Simulation summary

We ran DFT-r2SCAN on LaCuSe2 (space group P21/c, monoclinic) and found that its V/N is 23.4 Å³/atom. When it is measured, the volume is 23.06 Å³/atom (diffraction).
We ran DFT-r2SCAN on Rb2Cu9S6 (space group Pm, monoclinic) (NM calculation) and found that its V/N is 18.7 Å³/atom.
We ran DFT-r2SCAN on Ca3Mg4Si4 (space group Immm, orthorhombic) and found that its V/N is 21.9 Å³/atom.
When HfAuGa (space group P-6m2, hexagonal) is calculated with DFT-r2SCAN, the V/N is 18.1 Å³/atom.
We ran r2SCAN+rVV10 on LaOI (space group P4/nmm, tetragonal) and found that its V/N is 26.3 Å³/atom. As measured, it has a volume of 26.12 Å³/atom (diffraction).
We ran r2SCAN+U on ZnCo2O4 (space group Fd-3m) and found that its V/N is 9.4 Å³/atom.
When alpha-Ta5Si3 (space group I4/mcm) is calculated with r2SCAN+rVV10, the V/N is 15.7 Å³/atom. Measurements on it find a volume of 15.76 Å³/atom (diffraction).
When HfFeSb (space group F-43m, cubic) is calculated with DFT-r2SCAN, the V/N is 19.1 Å³/atom.
We ran DFT-r2SCAN on Zr2CSb2 (space group R-3m, rhombohedral) and found that its V/N is 22.2 Å³/atom.
When Al3BAs4O16 (space group I-4) is calculated with DFT-r2SCAN, the V/N is 14.7 Å³/atom.
When fluorite PaO2 is calculated with DFT-PBE, the V/N is 13.5 Å³/atom. Experimentally, PaO2 (Fm-3m) has a volume of 14.00 Å³/atom (diffraction).
When Cs2PdI4 (space group P4/mmm) is calculated with r2SCAN+rVV10, the V/N is 49.0 Å³/atom.
When KIr2P2 (space group I4/mmm, tetragonal) is calculated with r2SCAN+rVV10, the V/N is 19.8 Å³/atom.
We ran DFT-r2SCAN on YCoSi2 (space group Cmcm, orthorhombic) and found that its V/N is 16.1 Å³/atom.
When Ca(OH)2 (space group Pnma) is calculated with r2SCAN+rVV10, the V/N is 9.7 Å³/atom. In the lab, Ca(OH)2 (P-3m1) shows a volume of 10.96 Å³/atom (298 K, diffraction).
When SrSn2Br6 (space group C2/m, monoclinic) is calculated with rev-vdW-DF2, the V/N is 32.4 Å³/atom.
When Li2CaSiSe4 (space group I-42m, tetragonal) is calculated with DFT-r2SCAN, the V/N is 22.6 Å³/atom.
We ran DFT-PBE on Th3Sn (space group Pm-3n) and found that its V/N is 31.4 Å³/atom.
We ran HSE06+D3 on TlAlSe2 (space group I-4m2, tetragonal) and found that its V/N is 24.9 Å³/atom.
When fcc Co (NM calculation) is calculated with DFT-PBE, the V/N is 10.3 Å³/atom. Experimentally, Co (Fm-3m) has a volume of 11.13 Å³/atom (diffraction).
We ran r2SCAN+rVV10 on InAlWO6 (space group P312) and found that its V/N is 10.4 Å³/atom.
When Y3NiPd2Tl3 (space group P-62m, hexagonal) is calculated with DFT-r2SCAN, the V/N is 21.5 Å³/atom.
We ran DFT-r2SCAN on HeZr6Nb4Ge6 (space group P-31m, trigonal) (NM calculation) and found that its V/N is 18.0 Å³/atom.
We ran DFT-r2SCAN on ThCuAsO (space group P4/nmm, tetragonal) and found that its V/N is 16.6 Å³/atom.